First-principles data

When unstrained SiO2 (P6222) is measured, the volume is 13.23 Å³/atom (diffraction). At the Tersoff (force field) level, high quartz (silica) ((101̄0)-plane biaxial strain: +1.6%) shows a volume of 14 Å³/atom.